First-principles data

r2SCAN meta-GGA predicts that Rb₄OSe in P4/mmm has a lowest zone-centre optic mode frequency (negative when imaginary) of 30.74 cm⁻¹, a direction-averaged optical dielectric constant of 3.225 and a directionally averaged long-wavelength refractive index of 1.796.
DD-RSH-CAM predicts that GaAgMgTe₃ in Cm has a calculated band gap of 1.25 eV.
HSE06+D3(BJ) gives Zr₄P₂Se₃S in Pm (-2.25% uniaxial strain along [100]) a calculated band gap of 0.00 eV.
r²SCAN+D3(BJ) gives ReMoTiS₆ in Cm (at 4.5 GPa) a density of states within about 0.2 eV of the Fermi energy of 0.175 states/eV per atom.
r²SCAN+SOC predicts that V2MoAl in Ama2 has a volume per atom of 14.2 A^3/atom.
DFT (PBEsol) gives BiInSr in P3m1 a formation energy per atom of -0.51 eV per atom.
r²SCAN+SOC predicts that Heusler GaCo₂Fe has a net spin moment of 1.29 μ_B/atom. In experiments on it, the saturation moment per atom is 1.26 μB.
HSE06 hybrid DFT gives Al₃InAsSb₃ in Cm (at 1 GPa) a calculated Eg^dir of 1.044 eV.